formula; space group; system; theory; remark; result; experimental value
WC-type TaN; -; -; r2SCAN; -; "lattice constant a 2.936 Å; lattice constant c 2.885 Å; ρ_calc 15.03 g/cm3; mean distance to the closest neighbouring atom 2.226 Å; mean nearest-neighbour (NN) distance of tantalum for a coordination number of 6 2.226 Å"; "a = 2.925, c = 2.876 Å (δ, WC type, N-deficient, TaN0.80-TaN0.90); TaN (phase not stated): density 13.8 g/cm³ (given as specific gravity)"
W2V3C5; P-6m2; -; PBEsol; -; E_form -0.2 eV atom⁻¹; -
NaAgTiF6; P312; -; BEEF-vdW; -; "G_VRH 9.86 GPa; Hill Young's modulus EH 26.66 GPa; stiffness matrix element C11 51.87 GPa; stiffness matrix element C12 31.96 GPa; stiffness matrix element C13 17.30 GPa"; -
BaMgBiF; P4/nmm; -; r2SCAN; -; V/N 27 A^3/atom; -
ordered Cd2NBr0.5I0.5; R-3m; -; WC; -; computed band gap 0.0 eV; -
Cs5F4Cl; C2/m; +3.38% shear deformation between [100] and [010]; PBEsol; without LO-TO splitting; highest optical phonon frequency at Γ 199 cm^-1; -
BaCdCu; P-6m2; -; vdW-DF2; -; "DOS near EF (about ±0.2 eV) 0.712 states/eV per atom; avg. Fermi velocity vF 5.034 10⁵ m/s"; -
Ba2SrH3O3Br3; R3; +1% [11-20] uniaxial strain; BEEF-vdW; -; V/N 23 A^3/atom; -
Nb2Ni; I4/mcm; -; PBEsol; -; E_form -0.2 eV atom⁻¹; -
TiF; R-3m; +2% biaxial strain in the (0001) plane; r²SCAN+D3(BJ); -; "E(ε) − E(0) 8.108 meV per atom; mean in-plane stress σ∥ (positive = tensile) 5.085 GPa"; -
BeIn2SiN4; I-42m; -; r2SCAN; -; "lowest zone-centre optic mode frequency (negative when imaginary) 157.5 cm^-1; mean κ_lat (T = 300 K) 24.27 W/mK; lattice thermal conductivity κ⊥ (normal to c) at 300 K 21.61 W/mK; phonon thermal conductivity along the c-axis at 300 K 29.59 W/mK; average lattice thermal conductivity of the isotopically pure crystal at 300 K 24.34 W/mK"; -
Rb2AuCl; P4/mmm; -; PBEsol; -; "stiffness matrix element C13 10.36 GPa; stiffness matrix element C33 37.50 GPa; stiffness matrix element C44 10.26 GPa; VRH Poisson's ratio 0.251; aggregate compressional wave velocity VP 2.444 km/s; transverse acoustic velocity vT in polycrystalline form 1.409 km/s"; -
ordered Mg0.5Hg0.5O; Pmmn; -; vdW-DF-C09; doubtful: it includes the strain energy of another functional's geometry; E_form -1.7 eV atom⁻¹; -
AgIrS2; P-3m1; -; r²SCAN+D3(BJ)-ATM; without LO-TO splitting; highest optical phonon frequency at Γ 336 cm^-1; -
YAgTeSe; Cmm2; -; PBEsol; -; K0 51 GPa; -
HfZrMoN3; P63mc; -; PBEsol; -; lowest zone-centre optic mode frequency (negative when imaginary) 46.06 cm^-1; -
BaNb2O6; C2/m; -1.6% [001] uniaxial strain; PBEsol; without LO-TO splitting; highest optical phonon frequency at Γ 838 cm^-1; -
Ta2Si3C5; P3m1; -1.5% [0001] uniaxial strain; PBEsol; without LO-TO splitting; highest optical phonon frequency at Γ 817 cm^-1; -
L12 Ni3Co; Pm-3m; +2.4% biaxial strain in the (001) plane; r2SCAN; doubtful: the cells may be in different spin or electronic states, so their differences needn't come from the stated change; lowest zone-centre optic mode frequency (negative when imaginary) 178.9 cm^-1; -
Fr2Li3Cl5; C2/m; -; HSE06; -; computed band gap 6.1 eV; -
MoN; P6_3/mmc; under 6 GPa; optB86b-vdW; -; V/N 10 A^3/atom; MoN (P63mc) at ambient pressure: volume 10.01 Å³/atom (diffraction)
Hf2ZrS2Se4; C2/m; -; PET-OMat-S+D3(BJ) (machine-learned potential); -; K0 39 GPa; -
Hf2VS2Se4; P3m1; constrained to the Hf2ZrS2Se4 lattice; r²SCAN+D3(BJ); -; "DOS near EF (about ±0.2 eV) 0.264 states/eV per atom; DOS spin polarization near EF 78.65 %; largest atomic spin magnetic moment 1.494 Bohr magnetons"; -
BaSr3Ga4In4; Pm; -; HSE06; -; computed band gap 0.0 eV; -